With HSE03, we obtain for TiO in P-62m (+1.5% biaxial strain in the (0001) plane, other dimensions held) a calculated Eg of 0.0 eV. Calculations on CsCl-type cesium bromide ((110)-plane biaxial strain: -2.4%) with hybrid DFT (HSE06) (remark: doubtful) yield a harmonic average of the effective mass of holes over crystal directions of 1.195 m0. Calculations on LaRuPb in P4/nmm, tetragonal with DFT (PBEsol) yield a volume per atom of 25 Å^3/atom. With hybrid DFT (HSE06), we obtain for YCu in Cmcm a bulk modulus B0 of 65 GPa. Experiment gives YCu (Pm-3m) a bulk modulus of 70.1 GPa (single crystal, from measured single-crystal elastic constants).